PBE+U run on Na3V2MnO6 [P-1] finished: V/N = 11.1 Å³ per atom
DFT-HSE06 run on In3AlSn4 [Cmmm] finished: density of states N(E) averaged over approximately EF ± 0.2 eV = 0.399 states/eV per atom
PET-OMat-S (machine-learned potential) run on Co3Ni7 [Amm2], under uniaxial strain of +1% in the [100] direction finished: V/N = 10.8 Å³ per atom
DFT-PBEsol run on CaAgAs2 [P4/nmm] finished: density of states N(E) averaged over approximately EF ± 0.2 eV = 0.606 states/eV per atom
PBEsol+D3(BJ) run on GaIn4As2Sb3 [I-4m2] finished: calculated VBM–CBM gap = 0.00 eV
SevenNet-l3i5 (machine-learned potential) run on CuZrF6 [P2/c] finished: E_form = -2.84 eV atom⁻¹
MACE-MPA-0+D3(BJ) (machine-learned potential) run on C4H20Cl6Ir2O6 [P-1] finished: V/N = 11.3 Å³ per atom
DFT-r2SCAN run on CrTi3C2N2 [P3m1] finished: bulk modulus B = 269 GPa
GW (G₀W₀@PBEsol) run on NiAs-type BaO, under biaxial strain of -2.4% in the (11-20) plane, other dimensions fixed finished: calculated smallest direct gap = 3.700 eV, median optical transition energy = 9.294 eV; vs experiment: unstrained BaO (NaCl type, Fm-3m): smallest direct gap 3.98 eV (single crystal, 2 K, direct gap at X point)
PBE0@PBE run on huanzalaite (MgWO4) finished: calculated VBM–CBM gap = 5.85 eV; vs experiment: band gap 4.06 eV (wolframite, monoclinic)
rVV10 run on C28H14Br2N4 [P-1] finished: V/N = 10.8 Å³ per atom
HSEsol run on AgCuCdSiTe4 [I-4] finished: calculated smallest direct gap = 1.067 eV